Calculated properties

Al4As3Bi in Amm2 was studied in DFT (PBEsol), where its calculated minimum direct band gap equals 0.162 eV.
CaSb2S3O in Cm (cell parameters taken from CaIn2S3O) was studied in DFT (r2SCAN), where its lowest optical phonon frequency at Γ (imaginary shown as negative) equals -134.1 cm-1.
TiSi3C4 in P3m1 was studied in DFT (r2SCAN), where its formation energy equals -0.3 eV per atom.
Within hybrid DFT (HSE06), AuZn2AlTe4 in I-42m is found to have a volume per atom of 29 A^3/atom.
CoPt2Fe2 in I4mm was studied in DFT (PBEsol), where its calculated density equals 14.50 g/cm^3, its mean nearest-neighbor separation equals 2.540 angstrom, its lattice parameter a equals 2.714 angstrom, its c-axis lattice parameter equals 17.43 angstrom and its ⟨d⟩ from the Fe site to its 12 NNs equals 2.627 angstrom.
Within DFT (PBEsol), K2RuO2F in P-3m1 is found to have a bulk modulus B_0 of 94 GPa.
Within hybrid DFT (HSE06), InGaTe in P3m1 ([0001] axis strained uniaxially by -1%) is found to have a calculated band gap of 0.0 eV.
Within PET-MAD-S 1.6 (machine-learned potential), Ag3Tl3Te5Se in Cm is found to have a volume per atom of 28 A^3/atom.
Within DFT (PBEsol), Ba4SeS2Te in Pmmm is found to have a volume per atom of 35 A^3/atom.
Within AM05, Ti2RuZn in P4/mmm is found to have a density of electronic states g(E) within roughly 0.4 eV on either side of the Fermi level of 0.580 states/eV per atom.
Within hybrid DFT (HSE06), Zr2CoAs4 in P-4m2 is found to have a bulk modulus B_0 of 133 GPa.
Within PET-OMat-S (machine-learned potential), Ti4RuAg in P4/mmm is found to have a lowest optical phonon frequency at Γ (imaginary shown as negative) of 87.41 cm-1.
When WSe2 (P63/mmc) is measured, the volume is 20.26 Å³/atom (diffraction). Within optB88-vdW, Td-tungsten diselenide is found to have a volume per atom of 22 A^3/atom.
Ca4ZnIn in P4/mmm was studied in PET-MAD-S 1.6 (machine-learned potential), where its elastic modulus C44 equals 21.05 GPa, its Poisson's ratio ν_H in the Hill approximation equals 0.220, its longitudinal acoustic velocity (polycrystalline average) equals 4.020 km/s, its isotropic aggregate V_S equals 2.409 km/s and its elastic-constant Debye temperature T_D equals 250.5 K.
Within SCAN, Li2RhSb in F-43m is found to have a formation energy of -0.6 eV per atom.
Within DFT (r2SCAN), Ru2Rh4In5Ga in I4mm ([110] axis strained uniaxially by +2%) is found to have a lattice parameter a of 4.520 angstrom, a c-axis lattice parameter of 18.86 angstrom, a calculated density of 10.85 g/cm^3, a mean nearest-neighbor separation of 2.723 angstrom, a d_min(Ga–first shell) of 2.654 angstrom and a longest Ga bond length in the first coordination shell of 3.241 angstrom.
MoAl5 in R-3c was studied in r²SCAN+SOC (remark: doubtful: it includes the strain energy of another functional's geometry), where its formation energy equals -0.3 eV per atom.
CoSn2 in Fm-3m (+0.5% biaxial strain in the (001) plane) was studied in DFT (PBEsol) (remark: without LO-TO splitting), where its highest-frequency Γ mode without LO–TO splitting equals 181 cm-1.
Within rSCAN, Nb3Ru in Immm (remark: doubtful: it includes the strain energy of another functional's geometry) is found to have a ΔE relative to P4/mmm of 17.34 meV/atom.
Within WC, SnBi3 in Pmm2 (remark: doubtful) is found to have an average Fermi velocity of 6.336 10⁵ m/s.
Within hybrid DFT (HSE06), RuPtO4 in Cmmm (+1.2% equibiaxial strain in (001)) is found to have a volume per atom of 11 A^3/atom.
Within HSE06+D3(BJ), MoSeTe in Pm is found to have a formation energy of -0.5 eV per atom.
Ga3AlAs4 in Amm2 was studied in PET-MAD-S 1.6 (machine-learned potential), where its volume per atom equals 23 A^3/atom.
Within DFT-LDA, Ru2PtNi in Pmmm (remark: doubtful: it includes the strain energy of another functional's geometry) is found to have a formation energy of 0.1 eV per atom.
Within DFT (r2SCAN), Nb2Ni in I4/mcm (+2.4% equibiaxial strain in (100)) is found to have a density of electronic states g(E) within roughly 0.2 eV on either side of the Fermi level of 1.084 states/eV per atom, a strain energy of 14.59 meV/atom and an average in-plane stress (σ_xx + σ_yy)/2 (tensile > 0) of 6.200 GPa.
NiCo2Si3 in P4/mmm was studied in PET-OMAD-S (machine-learned potential), where its elastic modulus C11 equals 219.1 GPa, its elastic modulus C12 equals 226.7 GPa, its elastic modulus C13 equals 213.3 GPa, its elastic modulus C33 equals 224.6 GPa and its elastic modulus C44 equals 81.89 GPa.
CdInGaSe2Te2 in C2 was studied in r²SCAN+SOC, where its conduction-band effective mass equals 0.15 m₀.
Within DFT (PBEsol), MgPbTi2O6 in Pmm2 is found to have a lowest optical phonon frequency at Γ (imaginary shown as negative) of 72.73 cm-1.
Within PET-OMAD-S+D3(BJ) (machine-learned potential), W2Mo2S7Se in P3m1 (remark: without LO-TO splitting) is found to have a highest-frequency Γ mode without LO–TO splitting of 465 cm-1.
When Al (Fm-3m) is measured, the band gap is 0 eV (a metal, no gap). Within DFT-LDA, Al in P6/mmm is found to have a calculated band gap of 0.0 eV.
Li2ClI in I-42d (+3% equibiaxial strain in (001)) was studied in PET-OMat-S+D3(BJ) (machine-learned potential), where its strain energy equals 2.122 meV/atom and its average in-plane stress (σ_xx + σ_yy)/2 (tensile > 0) equals 0.417 GPa.
In the lab, CO (P213) shows a highest zone-centre phonon of 2139 cm⁻¹ (Raman scattering). alpha-carbon monoxide in P2_13 was studied in PET-OMat-S+D3(BJ) (machine-learned potential) (remark: without LO-TO splitting), where its highest-frequency Γ mode without LO–TO splitting equals 2132 cm-1.